{"compound": "tetragonal CuBiOTe", "space_group": "P4/nmm", "system": "+0.75% uniaxial deformation along [100]", "method": "v2-sregTM", "near-Fermi-level density of states (DOS, window half-width ≈ 0.2 eV) [states/eV per atom]": 0.078}
{"compound": "orthorhombic TiRuIrPt", "space_group": "Pmmm", "method": "r2SCAN", "near-Fermi-level density of states (DOS, window half-width ≈ 0.2 eV) [states/eV per atom]": 0.735, "mean Fermi velocity ⟨vF⟩ [10⁵ m/s]": 4.552, "free-carrier plasma energy averaged over all directions [eV]": 5.872, "direction-averaged resistivity scaling figure of merit (ρ0λ) [10⁻¹⁶ Ω m²]": 7.667}
{"compound": "TiTaAl2", "space_group": "Cmmm", "method": "WC", "near-Fermi-level density of states (DOS, window half-width ≈ 0.2 eV) [states/eV per atom]": 0.624, "mean Fermi velocity ⟨vF⟩ [10⁵ m/s]": 4.281}
{"compound": "CaRu2P2", "space_group": "I4/mmm", "system": "on the lattice of CaCo2P2", "method": "HSE06", "near-Fermi-level density of states (DOS, window half-width ≈ 0.2 eV) [states/eV per atom]": 0.219}
{"compound": "tetragonal NbVAu2", "space_group": "P4/mmm", "system": "+0.75% (110) biaxial strain", "method": "rSCAN", "near-Fermi-level density of states (DOS, window half-width ≈ 0.2 eV) [states/eV per atom]": 1.077, "mean Fermi velocity ⟨vF⟩ [10⁵ m/s]": 3.492}
{"compound": "tetragonal NbAg3", "space_group": "P4/nmm", "method": "r2SCAN+SOC", "near-Fermi-level density of states (DOS, window half-width ≈ 0.2 eV) [states/eV per atom]": 0.546}
{"compound": "Ti2VSi3", "space_group": "Amm2", "system": "at 4 GPa", "method": "r2SCAN", "near-Fermi-level density of states (DOS, window half-width ≈ 0.2 eV) [states/eV per atom]": 0.539}
{"compound": "V2Os", "space_group": "P-3m1", "method": "r2SCAN", "near-Fermi-level density of states (DOS, window half-width ≈ 0.2 eV) [states/eV per atom]": 0.519}
{"compound": "rhombohedral CoWF6", "space_group": "R-3", "method": "PBEsol+SOC", "near-Fermi-level density of states (DOS, window half-width ≈ 0.2 eV) [states/eV per atom]": 0.701, "highest spin magnetic moment among all atomic sites [μ_B]": 2.395, "largest orbital moment magnitude on any atom [μ_B]": 0.441}
{"compound": "monoclinic Ge4Si3C", "space_group": "Pm", "system": "-1.2% (100) biaxial strain", "method": "SG4", "near-Fermi-level density of states (DOS, window half-width ≈ 0.2 eV) [states/eV per atom]": 0.177, "ΔE vs. the undeformed cell [meV per atom]": 3.106, "⟨σ∥⟩ (tension positive) [GPa]": -2.156}
{"compound": "TiPdGe", "space_group": "P-62m", "system": "+3.6% biaxial strain in the (0001) plane, other dimensions held", "method": "r2SCAN-L", "near-Fermi-level density of states (DOS, window half-width ≈ 0.2 eV) [states/eV per atom]": 0.447, "ΔE vs. the undeformed cell [meV per atom]": 38.83, "⟨σ∥⟩ (tension positive) [GPa]": 10.06}
{"compound": "tetragonal SrCuNiP2", "space_group": "I-4m2", "method": "HSE12s+SOC", "near-Fermi-level density of states (DOS, window half-width ≈ 0.2 eV) [states/eV per atom]": 0.222}
{"compound": "tetragonal TiPd2Sn", "space_group": "I4/mmm", "method": "PBEsol", "near-Fermi-level density of states (DOS, window half-width ≈ 0.2 eV) [states/eV per atom]": 0.523, "mean Fermi velocity ⟨vF⟩ [10⁵ m/s]": 2.847, "GH [GPa]": 26.56, "VRH Young's modulus [GPa]": 75.65, "C11 [GPa]": 226.2, "C12 [GPa]": 105.6}
{"compound": "tetragonal Nb5Mo3", "space_group": "P4/mmm", "system": "-1% (100) biaxial strain", "method": "HISS", "near-Fermi-level density of states (DOS, window half-width ≈ 0.2 eV) [states/eV per atom]": 0.717, "ΔE vs. the undeformed cell [meV per atom]": 4.414, "⟨σ∥⟩ (tension positive) [GPa]": -3.960}
{"compound": "tetragonal SrCaIr2Si2", "space_group": "P4mm", "method": "r2SCAN", "near-Fermi-level density of states (DOS, window half-width ≈ 0.2 eV) [states/eV per atom]": 0.482, "free-carrier plasma energy averaged over all directions [eV]": 3.697, "basal-plane Drude plasma energy ħω_p [eV]": 3.341, "c-axis Drude plasma frequency [eV]": 4.323, "direction-averaged resistivity scaling figure of merit (ρ0λ) [10⁻¹⁶ Ω m²]": 18.29, "product of resistivity and electron mean free path in the ab plane [10⁻¹⁶ Ω m²]": 21.74}
{"compound": "monoclinic Cd5S2SeTe2", "space_group": "C2/m", "method": "WC", "near-Fermi-level density of states (DOS, window half-width ≈ 0.2 eV) [states/eV per atom]": 0.166}
{"compound": "cubic NbPt3", "space_group": "Pm-3m", "system": "+1% (001) biaxial strain", "method": "PBEsol+SOC", "near-Fermi-level density of states (DOS, window half-width ≈ 0.2 eV) [states/eV per atom]": 1.357, "mean Fermi velocity ⟨vF⟩ [10⁵ m/s]": 2.143, "ΔE vs. the undeformed cell [meV per atom]": 2.906, "⟨σ∥⟩ (tension positive) [GPa]": 3.081}
{"compound": "tetragonal VSb2", "space_group": "I4/mcm", "system": "-2% (110) biaxial strain", "method": "HSE06", "near-Fermi-level density of states (DOS, window half-width ≈ 0.2 eV) [states/eV per atom]": 0.431, "ΔE vs. the undeformed cell [meV per atom]": 13.74, "⟨σ∥⟩ (tension positive) [GPa]": -5.902}
{"compound": "hexagonal VO2", "space_group": "P63/mmc", "method": "r2SCAN+D3(BJ)", "near-Fermi-level density of states (DOS, window half-width ≈ 0.2 eV) [states/eV per atom]": 0.407, "spin polarization P close to the Fermi level [%]": -74.25, "highest spin magnetic moment among all atomic sites [μ_B]": 0.672}
{"compound": "cubic Laves phase ZrCr2", "method": "PBEsol", "near-Fermi-level density of states (DOS, window half-width ≈ 0.2 eV) [states/eV per atom]": 0.664}
{"compound": "BaPtAu4", "space_group": "Cmmm", "system": "at 4 GPa", "method": "HISS", "near-Fermi-level density of states (DOS, window half-width ≈ 0.2 eV) [states/eV per atom]": 0.246}
{"compound": "tetragonal Rh2PtSn", "space_group": "P4/mmm", "method": "LDA", "near-Fermi-level density of states (DOS, window half-width ≈ 0.2 eV) [states/eV per atom]": 0.819, "mean Fermi velocity ⟨vF⟩ [10⁵ m/s]": 3.547}
{"compound": "rock salt InAs", "space_group": "Fm-3m", "system": "+2% equibiaxial strain in (001), other strain components zero", "method": "HISS", "near-Fermi-level density of states (DOS, window half-width ≈ 0.2 eV) [states/eV per atom]": 0.483, "mean Fermi velocity ⟨vF⟩ [10⁵ m/s]": 8.718, "ΔE vs. the undeformed cell [meV per atom]": 9.879, "⟨σ∥⟩ (tension positive) [GPa]": 3.408}
{"compound": "rock salt ZrN", "system": "-1.2% uniaxial deformation along [001]", "method": "r2SCAN", "near-Fermi-level density of states (DOS, window half-width ≈ 0.2 eV) [states/eV per atom]": 0.322, "mean Fermi velocity ⟨vF⟩ [10⁵ m/s]": 10.42, "free-carrier plasma energy averaged over all directions [eV]": 8.954, "basal-plane Drude plasma energy ħω_p [eV]": 8.917, "c-axis Drude plasma frequency [eV]": 9.029, "direction-averaged resistivity scaling figure of merit (ρ0λ) [10⁻¹⁶ Ω m²]": 6.663, "experiment": "ZrN (Fm-3m): plasma energy 7.35 eV (film, 295 K, Drude-Lorentz fit to published optical spectra), plasma energy 8.08 eV (film, Drude-Lorentz fit to a published dielectric function)"}
{"compound": "LaAuGa6", "space_group": "P4/mmm", "system": "+2% biaxial strain in the (100) plane", "method": "r2SCAN", "near-Fermi-level density of states (DOS, window half-width ≈ 0.2 eV) [states/eV per atom]": 0.243, "ΔE vs. the undeformed cell [meV per atom]": 4.344, "⟨σ∥⟩ (tension positive) [GPa]": 1.516}
{"compound": "tetragonal LaPt2Ge2", "space_group": "I4/mmm", "method": "PBEsol", "near-Fermi-level density of states (DOS, window half-width ≈ 0.2 eV) [states/eV per atom]": 0.633, "free-carrier plasma energy averaged over all directions [eV]": 4.789, "basal-plane Drude plasma energy ħω_p [eV]": 4.422, "c-axis Drude plasma frequency [eV]": 5.450, "direction-averaged resistivity scaling figure of merit (ρ0λ) [10⁻¹⁶ Ω m²]": 12.52, "product of resistivity and electron mean free path in the ab plane [10⁻¹⁶ Ω m²]": 13.93}
{"compound": "tetragonal Lu2ZrRh", "space_group": "P4/mmm", "system": "lattice fixed to that of Hf2ZrRh", "method": "r2SCAN", "near-Fermi-level density of states (DOS, window half-width ≈ 0.2 eV) [states/eV per atom]": 0.907, "mean Fermi velocity ⟨vF⟩ [10⁵ m/s]": 3.433}
{"compound": "rhombohedral CrSe2", "space_group": "R-3m", "method": "LDA", "near-Fermi-level density of states (DOS, window half-width ≈ 0.2 eV) [states/eV per atom]": 0.780, "mean Fermi velocity ⟨vF⟩ [10⁵ m/s]": 2.534, "spin polarization P close to the Fermi level [%]": 79.75, "highest spin magnetic moment among all atomic sites [μ_B]": 2.327}
{"compound": "Laves phase RbBi2", "system": "lattice fixed to that of CsBi2", "method": "WC", "remark": "doubtful", "near-Fermi-level density of states (DOS, window half-width ≈ 0.2 eV) [states/eV per atom]": 0.689}
{"compound": "monoclinic Ba4Pb2BiAsSb2", "space_group": "Pm", "system": "lattice fixed to that of Ba4Hg2BiAsSb2", "method": "MS0", "near-Fermi-level density of states (DOS, window half-width ≈ 0.2 eV) [states/eV per atom]": 0.192}
{"compound": "hexagonal Sc2GeTe", "space_group": "P63/mmc", "system": "+3.6% uniaxial deformation along [11-20]", "method": "HSE06", "near-Fermi-level density of states (DOS, window half-width ≈ 0.2 eV) [states/eV per atom]": 0.113, "ΔE vs. the undeformed cell [meV per atom]": 9.136, "tension-positive uniaxial stress [GPa]": 3.499}
{"compound": "bcc Ba", "system": "+3% equibiaxial strain in (001), other strain components zero", "method": "PBEsol", "near-Fermi-level density of states (DOS, window half-width ≈ 0.2 eV) [states/eV per atom]": 1.312, "mean Fermi velocity ⟨vF⟩ [10⁵ m/s]": 3.569, "free-carrier plasma energy averaged over all directions [eV]": 2.814, "basal-plane Drude plasma energy ħω_p [eV]": 2.826, "c-axis Drude plasma frequency [eV]": 2.789, "direction-averaged resistivity scaling figure of merit (ρ0λ) [10⁻¹⁶ Ω m²]": 25.29}